DFT results

DFT-PBEsol run on argutite (GeO₂), (110) surface, slab thickness = 6.3 Å finished: surface energy γ = 0.83 J/m^2
DFT-PBEsol run on A15 Nb3Sn (space group Pm-3n), neutral Sn vacancy, 32-atom cell, Sn-rich finished: formation energy = 4.71 eV
DFT-PBE run on 2H-CuGaO₂(112̄0) slab, slab thickness = 4.5 Å finished: electron affinity (EA) = 4.23 eV
DFT-r2SCAN run on Au₂InGa₂ (space group P6₃/mmc) finished: lattice parameter along the a axis = 4.216 Å, lattice parameter c = 13.08 Å [experimental value: a = 4.21, c = 12.986 Å (single crystal, 293 K, single-crystal X-ray diffraction)]
HSE06+D3(BJ) run on GaAlN₂ (space group R3m) finished: theoretical max. energy gap near EF = 3.884 eV, theoretical E_LUMO − E_HOMO = 3.884 eV
DFT (LDA) run on Ga₂SbAs (space group Pmm2), neutral Sb vacancy (site 2 of 2), 24 atoms per supercell, pure elements as reference (remark: doubtful) finished: formation energy = 2.70 eV
DFT-PBEsol run on AlN (space group F-43m), (110) surface, 4.6 Å film finished: ionisation energy = 5.22 eV [experimental value: AlN (P63mc): ionisation energy 9.5 eV (air-exposed epitaxial film, unchanged after sputter and anneal, synchrotron ARUPS)]
MACE-MPA-0+D3(BJ) (machine-learned potential) run on Th₂Se₃S₃ (space group Pm) finished: bulk modulus = 29 GPa
PBEsol+D3(BJ) run on InSe(001) slab (space group Pnnm), slab thickness = 4.1 Å (remark: doubtful: it includes the strain energy of another functional's geometry) finished: surface energy γ = 0.40 J/m^2
DFT-PBE run on GaSb, Ga-site Pb, 1/16 substitution finished: lattice parameter along the a axis = 6.264 Å, average bond length at the dopant site (4 nearest neighbors) = 2.946 Å, ΔV_atom/V_atom = 2.593 %
LAK run on CoTa3S6 (space group P6322) finished: theoretical bandgap = 0.00 eV [experimental value: band gap 0 eV (metallic, no gap)]
optB88-vdW run on TiNbO₄ (space group Pc) finished: average DOS within approximately ±0.4 eV of the Fermi level = 0.514 states/eV per atom
DFT-r2SCAN run on WS₂, free-standing 2D crystal finished: electron affinity (EA) = 3.80 eV
DFT-PBE run on PdAg₃(112̄0) slab (space group P6̄m2), slab thickness = 8.5 Å (remark: doubtful) finished: average DOS within approximately ±0.2 eV of the Fermi level = 0.548 states/eV per atom
WC run on GaAs(110) slab, slab thickness = 12.1 Å finished: theoretical minimum direct energy gap = 1.032 eV [experimental value: bulk GaAs (ZnS type, F-43m): band gap 1.35 eV (298 K)]
DFT-PBEsol run on SrLuCuS₃ (space group Cmcm), neutral Lu vacancy, 36 atoms/cell finished: average displacement of first-nearest-neighbor atoms away from the defect site = 0.074 Å, largest host-atom relaxation distance = 0.206 Å